Computed values

Calculations on zinc-blende AlP [F-43m, cubic] (+0.5% biaxial strain in the (110) plane) with OFR2 yield a volume of 20.5 Å³/atom.
With PBEsol+D3(BJ), we obtain for β-Sn [I41/amd] (-1% biaxial strain in the (110) plane) a computed band gap of 0.00 eV. In the lab, unstrained Sn (I41/amd) shows a band gap of 0 eV (a metal, no gap).
With DFT-PBEsol, we obtain for GdSnN [P4/nmm] (at 1 GPa) a volume of 20.8 Å³/atom.
Calculations on Fe7Ga [I4/mmm, tetragonal] (-1.5% biaxial strain in the (110) plane) with AM05 yield a density of states within about 0.2 eV of the Fermi level of 0.736 states/eV per atom, a spin polarisation near the Fermi level of -25.47 % and a largest spin moment on one atom of 2.412 μB.
With RS-DDH, we obtain for Ruddlesden–Popper O7Sr3Ti2 [I4/mmm, tetragonal] (+2.25% shear strain between [100] and [001]) a computed band gap of 3.82 eV. Experimentally, unstrained O7Sr3Ti2 (I4/mmm) has a band gap of 3.14 eV (powder, UV-visible diffuse reflectance).
With DFT-r2SCAN, we obtain for CeCuGe [P63/mmc] (remark: without LO-TO splitting) a highest zone-center phonon of 216 cm-1.
Calculations on BIn3N4 [P-43m, cubic] with GFN1-xTB (tight binding) yield a bulk modulus of 108 GPa.
With PET-OMat-S (machine-learned potential), we obtain for AuNNi2Zn [P4/mmm, tetragonal] (remark: without LO-TO splitting) a highest zone-center phonon of 527 cm-1.
With DFT (LDA), we obtain for fluorite-type Al2Pt [Fm-3m, cubic] a density of states within about 0.2 eV of the Fermi level of 0.390 states/eV per atom and a mean Fermi velocity of 9.981 10⁵ m/s.
With HSEsol, we obtain for Co2GaGe2 [P-3m1] (remark: without LO-TO splitting) a highest zone-center phonon of 325 cm-1.
Calculations on r-BN (at 3 GPa) with sX-LDA yield a computed smallest direct gap of 5.928 eV. In experiments on BN (hexagonal layered, P63/mmc), the smallest direct gap is 6.36 eV (film, 300 K, photocurrent excitation spectroscopy).
With DFT-PBEsol, we obtain for ordered Cs0.5Rb0.5YSe2 [P-6m2, hexagonal] a hole mass (harmonic mean over directions) of 0.546 m_e, a shear modulus (Hill average) of 23.23 GPa, a Young's modulus (Hill average) of 58.08 GPa, an elastic constant C11 of 68.32 GPa and an elastic constant C12 of 24.01 GPa.